Calculated properties

PBEsol run on Pb₃SnSe₄ (I4/mmm) finished: volume = 27.9 Å³ per atom
rev-vdW-DF2 run on Xe (P6₃/mmc), P = 4 GPa finished: volume = 41.4 Å³ per atom
r²SCAN run on BiNbO₄ (P2/c) finished: volume = 13.2 Å³ per atom [experiment: BiNbO4 (P-1): volume 13.55 Å³/atom (diffraction)]
r²SCAN run on Pd₆CoAl₂ (Fmmm) finished: volume = 14.2 Å³ per atom
r²SCAN run on ordered BaSn₀.₇₅Ge₂.₂₅ (Cm), uniaxial strain ε = -0.8% along [001] finished: volume = 26.6 Å³ per atom
PBEsol run on Ba₂SrIrSe₆ (Fm-3m) finished: volume = 28.8 Å³ per atom
r2SCAN+SOC run on Be8HfTi3 (Fmmm) finished: volume = 11.8 Å³ per atom
SevenNet-0 (machine-learned potential) run on WRu₅Si₄ (P4/mmm) finished: volume = 13.3 Å³ per atom
r2SCAN+D3(BJ)-ATM run on ordered Sr₂Zn₀.₅Cd₀.₅Si₂OS₆ (P-4) finished: volume = 22.6 Å³ per atom
HSE06 run on TiSiO₄ (F-43m) finished: volume = 20.3 Å³ per atom
HSE06 run on CsNa₂TaSe₄ (I-42m) finished: volume = 33.8 Å³ per atom
PBEsol run on MgCN₂ (R-3m), -1.5% (11-20) biaxial strain finished: volume = 10.6 Å³ per atom
MACE-MPA-0 (machine-learned potential) run on WO₃ (P-42₁m), +1% (110) biaxial strain finished: volume = 14.6 Å³ per atom [experiment: unstrained WO3 (P21/c): volume 13.22 Å³/atom (diffraction)]
r²SCAN run on SrMoS₃ (Pm-3m), P = 1.5 GPa finished: volume = 21.1 Å³ per atom
HSE06 run on ZnGa₂O₄ spinel finished: volume = 10.4 Å³ per atom
PBEsol run on ordered SnS₀.₂Se₀.₆Te₀.₂ (R3m), P = 2 GPa finished: volume = 25.7 Å³ per atom
PBEsol run on HgBe₃S₃Te (R3m) finished: volume = 18.4 Å³ per atom
PBEsol run on Mg2N2S (C2/m) finished: volume = 13.4 Å³ per atom
PBEsol run on Hf₃Fe₄Al (R-3m) finished: volume = 14.0 Å³ per atom
PBEsol run on Fe₂Rh₅Cu (I4/mmm) finished: volume = 12.9 Å³ per atom
PBEsol run on Ti₅CuAl₄ (P4/mmm) finished: volume = 15.3 Å³ per atom
SevenNet-l3i5 (machine-learned potential) run on CoPdAu₂Sn₄ (C2/m), -1.6% (100) biaxial strain finished: volume = 20.8 Å³ per atom
MACE-MPA-0 (machine-learned potential) run on CoNi₂Rh₃Al₆ (Pm) finished: volume = 12.8 Å³ per atom
TM run on sinoite (Si₂N₂O) finished: volume = 11.8 Å³ per atom [experiment: volume 11.76 Å³/atom (diffraction)]
r²SCAN run on Zr6Ge2N (P-31m), -1% biaxial strain in the (11-20) plane finished: volume = 20.3 Å³ per atom
r²SCAN run on Zr₄NbN₅ (R-3m) finished: volume = 11.8 Å³ per atom
rev-vdW-DF2 run on MoSnS₂Te₂ (P-3m1) finished: volume = 23.2 Å³ per atom
rVV10 run on 6R-TaSe₂, uniaxial strain ε = -1% along [11-20] finished: volume = 22.6 Å³ per atom [experiment: unstrained TaSe2 (P63/mmc): volume 21.75 Å³/atom (diffraction)]
OFR2 run on ordered Zr₀.₅Ti₀.₅NiSi (R3m) finished: volume = 15.1 Å³ per atom
PET-MAD-S 1.6 (machine-learned potential) run on Fr2AgCl6 (Fm-3m), at 4.5 GPa finished: volume = 26.4 Å³ per atom
HSE06 run on Sc3InGaN5 (Imm2) finished: volume = 11.3 Å³ per atom
r²SCAN run on CNb₂ (P-3m1) finished: volume = 14.1 Å³ per atom